Calculated properties

We ran PBEsol on B2 RhAl (Pm-3m) (-1.5% uniaxial strain along [111], other dimensions held) and found that its electronic density of states near the Fermi level (within about 0.2 eV) is 0.249 states/eV per atom, its mean carrier speed at the Fermi energy is 5.383 10⁵ m/s, its Drude plasma energy ħω_p averaged over directions is 4.938 eV, its Drude plasma frequency for light polarized in the basal plane is 4.942 eV, its ω_p ∥ c is 4.930 eV and its ρ_0λ averaged over transport directions is 16.99 10⁻¹⁶ Ω m².

We ran PBE+D3 on hcp elemental magnesium (under biaxial strain of +1.5% in the (0001) plane, other dimensions fixed) and found that its electronic density of states near the Fermi level (within about 0.2 eV) is 0.428 states/eV per atom, its mean carrier speed at the Fermi energy is 9.215 10⁵ m/s, its Drude plasma energy ħω_p averaged over directions is 7.695 eV, its Drude plasma frequency for light polarized in the basal plane is 7.571 eV, its ω_p ∥ c is 7.938 eV and its ρ_0λ averaged over transport directions is 9.562 10⁻¹⁶ Ω m².

We ran PBE+SOC on rock-salt hafnium(IV) carbide (Fm3̄m, No. 225) and found that its electronic density of states near the Fermi level (within about 0.2 eV) is 0.137 states/eV per atom.

We ran WC on Nb₂AlC MAX phase (P6₃/mmc, No. 194) and found that its electronic density of states near the Fermi level (within about 0.2 eV) is 0.397 states/eV per atom.

When sodium zinc antimonide (P4/nmm, No. 129) (+2% (001) biaxial strain) is calculated with PW91, the electronic density of states near the Fermi level (within about 0.2 eV) is 0.135 states/eV per atom.

When dibarium nitride (R3̄m, No. 166) is calculated with WC, the electronic density of states near the Fermi level (within about 0.2 eV) is 0.592 states/eV per atom, the mean carrier speed at the Fermi energy is 3.055 10⁵ m/s, the Drude plasma energy ħω_p averaged over directions is 2.311 eV, the Drude plasma frequency for light polarized in the basal plane is 2.776 eV, the ω_p ∥ c is 0.781 eV and the ρ_0λ averaged over transport directions is 30.23 10⁻¹⁶ Ω m².

When L12 trinickel silicide (pressure: 3 GPa) is calculated with PBE (remark: doubtful), the electronic density of states near the Fermi level (within about 0.2 eV) is 0.455 states/eV per atom.

When TaHfC2 (P4/mmm) is calculated with revPBE, the electronic density of states near the Fermi level (within about 0.2 eV) is 0.266 states/eV per atom and the mean carrier speed at the Fermi energy is 7.986 10⁵ m/s.

When TaMo2Pt (P42/mmc) is calculated with r2SCAN, the electronic density of states near the Fermi level (within about 0.2 eV) is 1.083 states/eV per atom.

We ran PBE on Ti2GaC MAX phase (P63/mmc) and found that its electronic density of states near the Fermi level (within about 0.2 eV) is 0.328 states/eV per atom.

We ran rev-vdW-DF2 on A15 W3Si (Pm-3n) and found that its electronic density of states near the Fermi level (within about 0.2 eV) is 0.436 states/eV per atom.

We ran PBE on ordered W₀.₇₅Mo₀.₂₅ (Pm3̄m, No. 221) and found that its electronic density of states near the Fermi level (within about 0.2 eV) is 1.309 states/eV per atom and its mean carrier speed at the Fermi energy is 4.132 10⁵ m/s.

When L12 LaTl3 (Pm-3m) is calculated with r2SCAN+rVV10, the electronic density of states near the Fermi level (within about 0.2 eV) is 0.514 states/eV per atom and the mean carrier speed at the Fermi energy is 6.635 10⁵ m/s.

We ran PBEsol on InGaSbP3 (P3m1) (on the lattice of InGaAlP3) and found that its electronic density of states near the Fermi level (within about 0.2 eV) is 0.530 states/eV per atom.

When Be (P63/mmc) is calculated with PBE, the electronic density of states near the Fermi level (within about 0.2 eV) is 0.074 states/eV per atom.

When fcc platinum (+1.2% [110]/[001] shear strain) is calculated with PBE, the electronic density of states near the Fermi level (within about 0.2 eV) is 1.775 states/eV per atom, the mean carrier speed at the Fermi energy is 4.288 10⁵ m/s, the Drude plasma energy ħω_p averaged over directions is 8.878 eV and the ρ_0λ averaged over transport directions is 3.498 10⁻¹⁶ Ω m². Experimentally, unstrained Pt (fcc, Fm-3m) has a plasma energy of 5.15 eV (optical).

We ran vdW-DF-cx on γ-titanium monoaluminide (P4/mmm, No. 123) (pressure: 6 GPa) and found that its electronic density of states near the Fermi level (within about 0.2 eV) is 0.880 states/eV per atom, its mean carrier speed at the Fermi energy is 3.758 10⁵ m/s, its Drude plasma energy ħω_p averaged over directions is 5.061 eV, its Drude plasma frequency for light polarized in the basal plane is 5.235 eV, its ω_p ∥ c is 4.694 eV and its ρ_0λ averaged over transport directions is 8.370 10⁻¹⁶ Ω m².

We ran WC on TaNb2 (Fd-3m) and found that its electronic density of states near the Fermi level (within about 0.2 eV) is 0.750 states/eV per atom.

We ran r2SCAN on TaMo (Pm-3m) and found that its electronic density of states near the Fermi level (within about 0.2 eV) is 0.616 states/eV per atom, its Drude plasma energy ħω_p averaged over directions is 8.019 eV and its ρ_0λ averaged over transport directions is 6.936 10⁻¹⁶ Ω m².

When CaF2-type platinum dialuminide (pressure: 4.5 GPa) is calculated with r2SCAN, the electronic density of states near the Fermi level (within about 0.2 eV) is 0.368 states/eV per atom, the mean carrier speed at the Fermi energy is 10.46 10⁵ m/s, the Drude plasma energy ħω_p averaged over directions is 8.264 eV and the ρ_0λ averaged over transport directions is 8.058 10⁻¹⁶ Ω m².

When AgSn₂ (Fm3̄m, No. 225) (fixed PtSn₂ cell) is calculated with PBE (remark: doubtful), the electronic density of states near the Fermi level (within about 0.2 eV) is 0.492 states/eV per atom and the mean carrier speed at the Fermi energy is 10.75 10⁵ m/s.

We ran LDA (VWN) on NiCuGa (P3m1, No. 156) and found that its electronic density of states near the Fermi level (within about 0.2 eV) is 0.551 states/eV per atom and its mean carrier speed at the Fermi energy is 4.840 10⁵ m/s.

When TiNbC (P3m1) is calculated with AM05, the electronic density of states near the Fermi level (within about 0.2 eV) is 0.965 states/eV per atom and the mean carrier speed at the Fermi energy is 2.641 10⁵ m/s.

When Li₂AuIn (F4̄3m, No. 216) is calculated with PBEsol, the electronic density of states near the Fermi level (within about 0.2 eV) is 0.303 states/eV per atom, the mean carrier speed at the Fermi energy is 10.64 10⁵ m/s, the Voigt–Reuss–Hill shear modulus is 22.49 GPa, the Young's modulus (Voigt–Reuss–Hill average) is 60.34 GPa, the elastic stiffness coefficient c11 is 73.55 GPa and the elastic stiffness coefficient c12 is 58.18 GPa.

When beta-Pd3Mg (Pm-3m) is calculated with PBEsol, the electronic density of states near the Fermi level (within about 0.2 eV) is 0.926 states/eV per atom, the mean carrier speed at the Fermi energy is 3.351 10⁵ m/s, the Voigt–Reuss–Hill shear modulus is 49.00 GPa, the Young's modulus (Voigt–Reuss–Hill average) is 132.8 GPa, the elastic stiffness coefficient c11 is 186.8 GPa and the elastic stiffness coefficient c12 is 135.3 GPa.

When B32 NaIn is calculated with LDA (VWN), the electronic density of states near the Fermi level (within about 0.2 eV) is 0.244 states/eV per atom and the mean carrier speed at the Fermi energy is 7.650 10⁵ m/s.

When Ag₃Sb (P3̄m1, No. 164) is calculated with r2SCAN, the electronic density of states near the Fermi level (within about 0.2 eV) is 0.300 states/eV per atom.

When fluorite-type AuGa₂ (+1.5% axial strain in the [001] direction) is calculated with PBE, the electronic density of states near the Fermi level (within about 0.2 eV) is 0.329 states/eV per atom, the mean carrier speed at the Fermi energy is 11.07 10⁵ m/s, the ΔE vs. the undeformed cell is 0.385 meV/atom and the applied uniaxial stress (σ > 0 for tension) is 0.468 GPa.

When Li (Im-3m) (-1.5% biaxial strain in the (001) plane) is calculated with PBEsol, the electronic density of states near the Fermi level (within about 0.2 eV) is 0.482 states/eV per atom, the mean carrier speed at the Fermi energy is 8.341 10⁵ m/s, the Drude plasma energy ħω_p averaged over directions is 6.721 eV, the Drude plasma frequency for light polarized in the basal plane is 6.735 eV, the ω_p ∥ c is 6.695 eV and the ρ_0λ averaged over transport directions is 9.400 10⁻¹⁶ Ω m². In the lab, unstrained Li (Im-3m) shows a plasma energy of 6.4 eV (by fitting optical data) and a plasma energy of 6.4 eV (Drude fit to optical data).

When AlB2-type niobium diboride (-1% axial strain in the [112̄0] direction) is calculated with LDA, the electronic density of states near the Fermi level (within about 0.2 eV) is 0.342 states/eV per atom and the mean carrier speed at the Fermi energy is 8.237 10⁵ m/s.

When TiCu (P4/nmm, No. 129) (fixed TiAu cell) is calculated with rev-vdW-DF2, the electronic density of states near the Fermi level (within about 0.2 eV) is 0.701 states/eV per atom and the mean carrier speed at the Fermi energy is 3.187 10⁵ m/s.

When WVC₂ (P4̄m2, No. 115) is calculated with r2SCAN, the electronic density of states near the Fermi level (within about 0.2 eV) is 0.591 states/eV per atom, the mean carrier speed at the Fermi energy is 3.821 10⁵ m/s, the Drude plasma energy ħω_p averaged over directions is 4.871 eV, the Drude plasma frequency for light polarized in the basal plane is 4.872 eV, the ω_p ∥ c is 4.869 eV and the ρ_0λ averaged over transport directions is 9.423 10⁻¹⁶ Ω m².